Calculated properties

DFT-LDA gives ilmenite-type ZnTiO3 (R-3) (remark: doubtful) an electron band mass of 3.13 m₀.
HSE06+D3(BJ) predicts that C10H8Br2Fe (P21) (at 2 GPa) (remark: without LO-TO splitting) has a highest-frequency Γ mode without LO–TO splitting of 3304 cm-1. In the lab, C10H8Br2Fe (P21) at ambient pressure shows a highest zone-centre phonon of 3110 cm⁻¹ (powder, 295 K, FTIR in KBr pellet).
DFT-LDA predicts that Ni<sub>3</sub>Cu<sub>2</sub>Al (No. 12) has a calculated energy gap of 0.00 eV.
r2SCAN meta-GGA predicts that Cu2GeSe3 (Cc) has a ΔH<sub>f</sub> of -0.30 eV/atom. Measurements on it find a formation enthalpy of -173.9 kJ/mol, or -0.3004 eV/atom (powder, 298 K, EMF with a solid Cu+ electrolyte).
DFT-LDA predicts that YHg2Al2 (I4/mmm) has a ΔH<sub>f</sub> of -0.50 eV/atom.
HSE06 hybrid DFT gives ScTlS<sub>2</sub>O<sub>8</sub> (No. 164) an average volume per atom of 16.4 A^3/atom.
GLLB-SC gives AgCN (R3m) (+1% biaxial strain in the (11-20) plane, other dimensions held) a hole eff. mass (directional harmonic avg.) of 1.859 m₀.
r2SCAN meta-GGA predicts that LaIrSbO6 (P312) (-1.5% biaxial strain in the (0001) plane) has an average volume per atom of 13.8 A^3/atom.
HSEsol predicts that CrHfF<sub>6</sub> (No. 139) (ferromagnetically ordered) has a net spin moment of 0.50 Bohr magnetons per atom.
r2SCAN meta-GGA gives InGaWO6 (P-31c) an arithmetic mean of the Voigt and Reuss shear moduli of 77.20 GPa, a modulus of elasticity (Hill average) of 202.7 GPa, a C<sub>11</sub> of 331.1 GPa, a C<sub>12</sub> of 158.2 GPa and a C<sub>13</sub> of 120.6 GPa.
r2SCAN meta-GGA predicts that stannite Cu<sub>2</sub>ZnSiTe<sub>4</sub> (No. 121) (-3% axial strain in the [110] direction) has an E<sub>strained</sub> − E<sub>unstrained</sub> of 5.946 meV/atom and a uniaxial stress (tension positive) of -2.377 GPa.
SevenNet-0 (machine-learned potential) gives MnNi6Ga (P4/mmm) (-1.6% uniaxial strain along [001]) an E<sub>strained</sub> − E<sub>unstrained</sub> of 0.649 meV/atom and a uniaxial stress (tension positive) of -1.124 GPa.
HSE06 hybrid DFT gives Mg<sub>2</sub>Mn<sub>2</sub>S<sub>3</sub>Se (No. 160) (at the lattice parameters of Mg<sub>2</sub>Cd<sub>2</sub>S<sub>3</sub>Se) a net spin moment of 1.25 Bohr magnetons per atom.
DFT-LDA predicts that BaPbTeO<sub>6</sub> (No. 149) has an electron band mass of 0.43 m₀.
GGA-PBEsol gives Y<sub>3</sub>Ru<sub>4</sub>Sb (No. 166) a density of states within about 0.2 eV of the Fermi energy of 0.514 states/eV per atom.
DFT-LDA predicts that NiPtAl<sub>2</sub> (No. 123) ([100]–[001] shear strain: +1.5%) has a density of states within about 0.2 eV of the Fermi energy of 0.403 states/eV per atom, a mean magnitude of the group velocity on the Fermi surface of 6.765 10⁵ m/s, an E<sub>strained</sub> − E<sub>unstrained</sub> of 1.012 meV/atom and a tangential stress of 1.697 GPa.
r2SCAN meta-GGA predicts that Zr<sub>8</sub>Zn<sub>4</sub>InGa<sub>3</sub> (No. 71) ((010) in-plane biaxial strain of -3%) has a calculated energy gap of 0.00 eV.
HSE06 hybrid DFT gives CdGeIn2O5 (P3m1) (on the lattice of CdGeGa2O5) a calculated energy gap of 1.32 eV.
GGA-PBEsol gives YRuPt (No. 74) a calculated energy gap of 0.00 eV.
GGA-PBEsol gives RuCu<sub>3</sub>Al<sub>3</sub> (No. 160) (-1% axial strain in the [11-20] direction) an average volume per atom of 13.2 A^3/atom.
r2SCAN meta-GGA gives Ca<sub>2</sub>ZnWO<sub>6</sub> (No. 87) (at the lattice parameters of Sr<sub>2</sub>ZnWO<sub>6</sub>) a strong-absorption edge at α = 10 × 10⁴ cm⁻¹ of 3.718 eV, a R(589 nm) of 15.69 %, a refractive index n (λ = 589 nm) of 2.312, an imaginary refractive index (589 nm) of 0.000, a refractive index n (λ = 193 nm) of 1.928 and an imaginary refractive index (193 nm) of 0.609.
HSE06 hybrid DFT predicts that ScAl<sub>3</sub>BN<sub>5</sub> (No. 8) (at the lattice parameters of GaAl<sub>3</sub>BN<sub>5</sub>) has a calculated minimum direct band gap of 3.794 eV.
GGA-PBEsol predicts that VFe<sub>2</sub>Pd<sub>6</sub> (No. 69) ([001] axis strained by -3%, remaining dimensions unchanged) (remark: doubtful) has a density of states within about 0.2 eV of the Fermi energy of 0.769 states/eV per atom, a spin polarization near the Fermi level of -44.11 %, a largest single-site spin moment (m<sub>max</sub>) of 2.812 μB, an E<sub>strained</sub> − E<sub>unstrained</sub> of 10.38 meV/atom and a uniaxial stress (tension positive) of -8.385 GPa.
r2SCAN meta-GGA gives CsY<sub>2</sub>H<sub>7</sub> (No. 65) (remark: doubtful) an electron band mass of 0.69 m₀.